Computed values

## Hf2SeS (space group Imm2)
DFT-PBEsol results
atomic volume: 17.7 Å³ per atom

## HfSF2 (space group No. 123)
AM05 results
atomic volume: 20.5 Å³ per atom

## hexagonal boron nitride, under uniaxial strain of +2% in the [1-100] direction
DFT (LDA) results
atomic volume: 8.9 Å³ per atom
experiment: unstrained BN (P63/mmc): volume 9.04 Å³/atom (diffraction)

## Cd2AsI (space group No. 166)
DFT-PBE results
atomic volume: 27.8 Å³ per atom

## SnGe2S3 (space group Immm)
PET-OMat-S (machine-learned potential) results
atomic volume: 21.7 Å³ per atom

## orthorhombic nickel monogermanide (space group No. 62)
PET-MAD-S 1.6 (machine-learned potential) results
atomic volume: 13.3 Å³ per atom
experiment: volume 13.40 Å³/atom (diffraction)

## Sn2SeTe (space group Cm), -1.5% uniaxial strain along [001]
MACE-MPA-0 (machine-learned potential) results
atomic volume: 30.4 Å³ per atom

## CaTaNb2O6 (space group No. 38), -4.5% isotropic strain within the (100) plane
CHGNet 0.3.0 (machine-learned potential) results
remark: doubtful: it relaxed to a cell whose proportions differ from the given one's by over 8%
atomic volume: 11.7 Å³ per atom

## Mg4ZnO5 (space group I4/m)
PBEsol+U results
atomic volume: 9.4 Å³ per atom

## MoReSe4 (space group No. 187), at 3 GPa
PBE+D3(BJ) results
atomic volume: 18.5 Å³ per atom

## Zr3W3Al2C4 (space group P3m1)
optB86b-vdW results
atomic volume: 13.7 Å³ per atom

## NaSrIn3P4 (space group No. 215)
DFT-PBE results
atomic volume: 28.4 Å³ per atom